Computed values

At the N12 level, Sc4Ir2Zn (R-3m) shows a density of states N(E) averaged over approximately EF ± 0.2 eV of 0.750 states/eV per atom.
At the vdW-DF2 level, Ta2VFe3 (R-3m) shows a density of states N(E) averaged over approximately EF ± 0.2 eV of 1.239 states/eV per atom, a spin polarization near EF of -4.86 % and a maximum local spin moment of 0.917 μB.
At the r2SCAN+SOC level, Hf2VSSe5 (P3m1) shows a density of states N(E) averaged over approximately EF ± 0.2 eV of 0.249 states/eV per atom, a maximum local spin moment of 1.477 μB and a largest orbital moment magnitude on any atom of 0.030 μB.
According to DFT-PBEsol, Mn3CuAl4 (Pmmm) has a density of states N(E) averaged over approximately EF ± 0.2 eV of 0.826 states/eV per atom, a spin polarization near EF of -49.52 % and a maximum local spin moment of 1.932 μB.
At the MS-PBEl level, Sc2Ni4AlSi3 (P-4m2) shows a density of states N(E) averaged over approximately EF ± 0.2 eV of 0.558 states/eV per atom.
At the DFT-PBEsol level, W (Im-3m) (-1.5% uniaxial strain along [111]) shows a density of states N(E) averaged over approximately EF ± 0.2 eV of 0.458 states/eV per atom, a Fermi-surface average of vF of 8.125 10⁵ m/s, an E_strain of 5.407 meV/atom and a uniaxial stress (tension positive) of -6.734 GPa.
According to DFT-r2SCAN, AlNi (C2/m) has a density of states N(E) averaged over approximately EF ± 0.2 eV of 0.377 states/eV per atom.
According to DFT-PBEsol, NbNi (Pmma) (+2.4% [001] uniaxial strain) has a density of states N(E) averaged over approximately EF ± 0.2 eV of 1.047 states/eV per atom, a Fermi-surface average of vF of 3.038 10⁵ m/s and a uniaxial stress (tension positive) of 4.611 GPa.
According to DFT-HSE06, Cu8AgAu (P2/m) has a density of states N(E) averaged over approximately EF ± 0.2 eV of 0.222 states/eV per atom, a Voigt–Reuss–Hill shear modulus of 36.46 GPa, an isotropic Young's modulus in the Voigt–Reuss–Hill (VRH) scheme of 99.48 GPa, a Poisson's ratio (Voigt–Reuss–Hill average) of 0.364, a speed of sound (longitudinal, polycrystalline) of 4.115 km/s and a polycrystalline transverse sound velocity of 1.902 km/s.
According to OFR2, Pt3TeS3Se2 (P3m1) (-3% biaxial strain in the (0001) plane) has a density of states N(E) averaged over approximately EF ± 0.2 eV of 0.117 states/eV per atom.
According to MN12-L, ordered Bi2Se0.5Te2.5 (Imm2) has a density of states N(E) averaged over approximately EF ± 0.2 eV of 0.606 states/eV per atom.
According to PBEsol+SOC, GdH3 (P63/mmc) (+2% biaxial strain in the (0001) plane) has a density of states N(E) averaged over approximately EF ± 0.2 eV of 0.038 states/eV per atom, a maximum local spin moment of 6.759 μB and a largest orbital moment magnitude on any atom of 0.016 μB.
According to DFT-PBEsol, nickel(II) oxide (P3m1) has a density of states N(E) averaged over approximately EF ± 0.2 eV of 0.973 states/eV per atom, a spin polarization near EF of -37.53 % and a maximum local spin moment of 1.352 μB. Experimentally, NiO (rocksalt (cubic), antiferromagnetic, Fm-3m) has an ordered moment of 1.77 μB (for Ni).
According to r2SCAN+rVV10, HfNbSe2Te2 (C2/m) (under biaxial strain of -0.5% in the (100) plane) has a density of states N(E) averaged over approximately EF ± 0.2 eV of 0.461 states/eV per atom, an E_strain of 0.548 meV/atom and an average in-plane stress (σxx + σyy)/2 (tensile > 0) of -0.590 GPa.
According to LAK, SrCu (Pm-3m) has a density of states N(E) averaged over approximately EF ± 0.2 eV of 0.742 states/eV per atom and a Fermi-surface average of vF of 6.342 10⁵ m/s.
At the LAK level, Mg2RuAl (P6_3/mmc) shows a density of states N(E) averaged over approximately EF ± 0.2 eV of 0.477 states/eV per atom.